{"formula": "SrZn2O3", "sg": "Immm", "xc": "PBE0", "εs": 23.9}
{"formula": "Hf3SnO8", "sg": "P2", "xc": "r2SCANh", "εs": 17.8, "experiment": "Hf3SnO8 (alloy, Pbcn): static permittivity = 13 (dielectric measurement)"}